Calculated properties

Calculations on Dy6SbO12 [R-3] with DFT-r2SCAN yield an atomic volume of 13.5 Å³ per atom. With r2SCAN+rVV10, we obtain for K2BaThSe4 [P2/m] an atomic volume of 33.2 Å³ per atom. With r2SCAN+rVV10, we obtain for C8H3BrS3 [P21/c] an atomic volume of 14.3 Å³ per atom. Calculations on Ba3Bi4O [P2_1/c] with r2SCAN+rVV10 yield an atomic volume of 35.5 Å³ per atom. Calculations on RaGdFe2O5 [P4/mmm] with r2SCAN+U yield an atomic volume of 13.3 Å³ per atom. Calculations on TaPd2Pt4 [C2/m] with DFT-r2SCAN yield an atomic volume of 15.3 Å³ per atom. Calculations on Ti4W2Ge3C3 [C2/c] with DFT-r2SCAN yield an atomic volume of 13.2 Å³ per atom. Calculations on YBiO2S [P3m1] with DFT-r2SCAN yield an atomic volume of 17.5 Å³ per atom. With r2SCAN+U, we obtain for Fe8O9 [P-1] an atomic volume of 10.5 Å³ per atom. With r2SCAN+rVV10, we obtain for Rb2CrU2Se6 [C2/m] an atomic volume of 31.3 Å³ per atom. Calculations on HoNiP [P63/mmc] with DFT-r2SCAN yield an atomic volume of 16.5 Å³ per atom. With r2SCAN+rVV10, we obtain for Rb2SrNpTe4 [P2/m] an atomic volume of 39.5 Å³ per atom. Calculations on Ag8Al3 [C2/m] with DFT-r2SCAN yield an atomic volume of 16.6 Å³ per atom. With DFT-r2SCAN, we obtain for Y2Fe2Si2C [C2/m] an atomic volume of 15.7 Å³ per atom. Calculations on C7H12N2O2 [P-1] with r2SCAN+rVV10 yield an atomic volume of 7.9 Å³ per atom. Measurements on it find a volume of 8.29 Å³/atom (100 K, diffraction). Calculations on ZrZn2Ga3 [Cmmm] with DFT-r2SCAN yield an atomic volume of 16.2 Å³ per atom. With r2SCAN+U+rVV10, we obtain for NaPuVBr6 [P-31c] an atomic volume of 30.2 Å³ per atom. With DFT-r2SCAN, we obtain for LaPtAl5 [P4/mmm] an atomic volume of 19.5 Å³ per atom. Calculations on Gd6AmO12 [R-3] with DFT-r2SCAN yield an atomic volume of 14.6 Å³ per atom. Calculations on SrLa2YS4 [P2/m] with DFT-r2SCAN yield an atomic volume of 24.7 Å³ per atom. Calculations on CoTa2Se5 [Cmcm] with r2SCAN+rVV10 yield an atomic volume of 22.0 Å³ per atom. With DFT-r2SCAN, we obtain for NdMnSi2 [Cmcm] an atomic volume of 18.5 Å³ per atom. Calculations on SrRh2Si9 [C2/c] with DFT-r2SCAN yield an atomic volume of 17.1 Å³ per atom. Calculations on La7Pt5Ag [Cmcm] with DFT-r2SCAN yield an atomic volume of 29.3 Å³ per atom.